Simulation summary

compound & space group & system & functional & result & experiment \\
\hline
SrScO & Cmcm & - & PBEsol & ρ 3.29 g cm⁻³; electronic density of states at the Fermi level N(EF) 0.56 per eV per atom & - \\
Au₂HfO₅ & P2₁/c & - & r2SCAN & E_f -1.47 eV/atom & - \\
FeRu₂B & P6̄m2 & - & r2SCAN & E_f -0.05 eV/atom & - \\
Zn4InP5 & P21/m & - & r2SCAN+rVV10 & volume 19.7 Å³ per atom & - \\
La₂Fe₂GaGe₃ & P1 & - & r2SCAN & maximum atomic magnetic moment μ_max 2.72 Bohr magnetons; Js 0.00 T; magnitude of the spin polarization at the Fermi level 0.00 %; ferromagnetic stabilization energy relative to the lowest competing magnetic order -10 meV per magnetic atom & - \\
TcMn2Os & P4/mmm & (211) surface & r2SCAN & WF 4.34 eV & - \\
CoRhBi₂ & Pmm2 & - & r2SCAN+rVV10 & maximum atomic magnetic moment μ_max 1.82 Bohr magnetons; Js 0.24 T; magnitude of the spin polarization at the Fermi level 26 %; ferromagnetic stabilization energy relative to the lowest competing magnetic order 11 meV per magnetic atom & - \\
ZnGa₂As₂ & Pmm2 & - & r2SCAN+rVV10 & theoretical E_gap 0.00 eV & - \\
Ruddlesden-Popper SrLa₂Al₂O₇ & I4/mmm & - & HSE06 & volume 12.0 Å³ per atom & - \\
Cu3In3Ga2P2S6 & Cm & - & r2SCAN+rVV10 & E_f -0.59 eV/atom & - \\
GeO₂ (germanium oxide) & C2/m & - & GW (G0W0@r2SCAN) & theoretical E_gap 4.85 eV & GeO2 (rutile, P42/mnm): band gap 4.68 eV (10 K, optical absorption) \\
SrCoSb₂S₅ & P2₁/c & - & r2SCAN & volume 24.8 Å³ per atom & - \\
Co3Ni4 & I4/mmm & double counting: fixed, bands: pbesol, kelvin: 600 & PBEsol+DMFT at 600 K with a fixed double counting & DMFT magnetic-ion character of the band-edge states (lesser of the two edge values, 0 if there is no gap or a broad band defines it) 0.00 % & - \\
Fe₂O(O₂)₂ & Imm2 & transition: Néel & HSE06 fit to orders & Néel temperature in the mean-field approximation from a fit to HSE06 energies of magnetic configurations 913 K; Curie-Weiss temperature from HSE06 energy mapping -1094 K; magnon bandwidth W from a fit to HSE06 energies of magnetic configurations 67 meV; spin-wave velocity vsw from exchange constants fitted to magnetic orders in HSE06 19.2 km s⁻¹ & - \\
Cu4FeTiO6 & Cm & - & r2SCAN+U & E_f -1.49 eV/atom & - \\
Sc₂ZrO₅ & Cmc2₁ & - & r2SCAN & ρ 4.01 g cm⁻³; decomposition energy (negative if stable) 22 meV per atom; cohesive energy 7.29 eV/atom & - \\